1. CsErZnTe3 (Cmcm): vdW-DF3-opt2 average volume per atom 34.7 Å^3/atom [observed: volume = 35.01 Å³/atom (153 K, diffraction)]